First-principles data

trigonal ordered In0.75Ga0.25Se (P3m1) by PBE+D3(BJ) → atomic volume 28.2 Å^3/atom
TaVMoC2 (R3m), +3% uniaxial strain along [1-100] by PET-OMat-S (machine-learned potential) → atomic volume 11.7 Å^3/atom
cubic CoNi3Al4 (Im-3m), -0.5% (001) biaxial strain by SevenNet-0 (machine-learned potential) → atomic volume 11.9 Å^3/atom
Ga4PAsSb2 (Pm), -2.4% uniaxial strain along [100] by PBE+D3 → atomic volume 25.6 Å^3/atom
hexagonal ZrMoN2 (P-6m2), +0.75% (0001) biaxial strain by PBEsol → atomic volume 11.0 Å^3/atom
rhombohedral diantimony tritelluride (Sb2Te3) (R-3m) by PET-OMat-S+D3(BJ) (machine-learned potential) → atomic volume 32.0 Å^3/atom [observed: volume = 31.97 Å³/atom (302 K, diffraction)]
monoclinic Li2O3 (C2/m) by SevenNet-l3i5 (machine-learned potential) → atomic volume 9.7 Å^3/atom
rhombohedral Ge2C3 (R3m) by GFN1-xTB (tight binding) → atomic volume 11.5 Å^3/atom
monoclinic ZrNb5 (P2/m) by PET-OMat-S (machine-learned potential) → atomic volume 19.0 Å^3/atom
TaMoN2 (P63/mmc) by PBE → atomic volume 10.5 Å^3/atom
monoclinic NbMo5N6 (C2/m) by PBEsol → atomic volume 9.9 Å^3/atom
orthorhombic Co4Pd (Cmcm), +1.5% [100] uniaxial strain by PBE → atomic volume 12.0 Å^3/atom
rocksalt hafnium(III) nitride by PBE → atomic volume 11.8 Å^3/atom [observed: volume = 11.53 Å³/atom (diffraction)]
monoclinic ordered Ge0.25Si0.75O2 (C2) by rigid-ion Morse (force field) → atomic volume 14.5 Å^3/atom
alpha-LiH2N by PBEsol → atomic volume 7.7 Å^3/atom [observed: volume = 8.13 Å³/atom (diffraction)]
hexagonal Hf3Pd (P63/mmc), P = 5 GPa by PBEsol → atomic volume 18.7 Å^3/atom
IrPtGe2 (Pmn21) by PET-OMat-S (machine-learned potential) → atomic volume 16.4 Å^3/atom
orthorhombic ordered Hf0.75Zr0.25O2 (Pmm2), P = 2 GPa by MACE-MPA-0+D3(BJ) (machine-learned potential) → atomic volume 11.1 Å^3/atom
tetragonal Cs2FBr (P4/mbm) by LDA → atomic volume 31.5 Å^3/atom
orthorhombic Ag3CuAl8 (C222), -1.6% (001) biaxial strain by PET-OMAD-S (machine-learned potential) → atomic volume 16.3 Å^3/atom
CdZnGe4O10 (Amm2), -0.8% biaxial strain in the (001) plane by PBEsol → atomic volume 11.2 Å^3/atom
tetragonal Li2PbWO6 (P4/m) by PBEsol → atomic volume 12.0 Å^3/atom
tetragonal SnSi5 (I-4m2) by PBEsol → atomic volume 22.1 Å^3/atom
HfReS2Te2 (P3m1) by rev-vdW-DF2 → atomic volume 23.7 Å^3/atom